formula; space group; system; functional; average volume per atom [A^3/atom]; measured
ZnMgO₂; R3̄m; -1.2% strain applied along the [0001] axis; DFT (PBE); 9.8; -
WSb₂; Pnnm; -; WC; 23.0; -
Fe₂Cr₂TiZr; Amm2; biaxially strained by -3% in the (010) plane; PET-OMat-S (machine-learned potential); 13.3; -
TiWO₄; Cmmm; -; PET-OMAD-S (machine-learned potential); 10.7; -
W₂GeSi₃; I4₁md; +2% strain applied along the [001] axis; MACE-MPA-0 (machine-learned potential); 14.1; -
beta-SbO2; C2/c; -; DFT (PBEsol); 12.7; volume 12.66 Å³/atom (diffraction)
V₂H; I4₁/amd; biaxially strained by +1% in the (100) plane; DFT (PBE); 9.8; -
CuLiS₂; Pnnm; biaxially strained by -1.5% in the (010) plane; DFT (PBEsol); 15.7; -